1. K2MnCl5 (Pnma), double counting: following, kelvin: 600: PBEsol+DMFT at 600 K, paramagnetic gap of the paramagnet by DMFT 0.8 eV, paramagnet's largest lasting local moment along one axis by DMFT 4.1 μB, largest instantaneous local moment along one axis by DMFT 4.17 μB
2. Rb2Mo8O25 (C2/m): r2SCAN+rVV10 bulk modulus 46 GPa
3. PrMg3Zn4 (P4/mmm): r2SCAN (remark: 4f moments left out) net magnetic moment 0.00 μB per atom
4. Hg3Tc2O8 (P-1): r2SCAN+rVV10 calculated band gap 1.63 eV
5. LiBeBO3 (Cc): r2SCAN density 2.91 g/cm³, energy above competing phases -3 meV/atom, cohesive energy 6.05 eV/atom
6. NaCr2O5 (C2/c): r2SCAN+U net magnetic moment 0.38 μB per atom
7. SmPtH5 (Pmc2_1): r2SCAN (remark: 4f moments left out) net magnetic moment 0.00 μB per atom
8. RbCo2F6 (P2_1/m): r2SCAN+U calculated band gap 1.24 eV
9. NaAgSe (P4/nmm): r2SCAN net magnetic moment 0.00 μB per atom
10. Cs3Mo2F9 (R3m): PBE density 4.34 g/cm³, energy above competing phases 1 meV/atom, cohesive energy 4.41 eV/atom
11. Cd(H2PO2)2 (C2/c): r2SCAN+rVV10 volume 11.7 Å³ per atom [experiment: volume 12.05 Å³/atom (293 K, diffraction)]
12. ordered K1.5Na0.5S (P2_1/m): HSEsol formation energy -1.17 eV per atom
13. La5Bi3 (P6_3/mcm): PBE volume 34.6 Å³ per atom
14. Sr2BN2I (P63/mmc): r2SCAN+rVV10 volume 23.1 Å³ per atom [experiment: Sr2BN2I (P21/m): volume 23.97 Å³/atom (diffraction)]
15. zinc aluminum telluride (Pc): HSE06 calculated band gap 2.52 eV
16. Tl2CuF4 (P2_1/c): r2SCAN+rVV10 net magnetic moment 0.14 μB per atom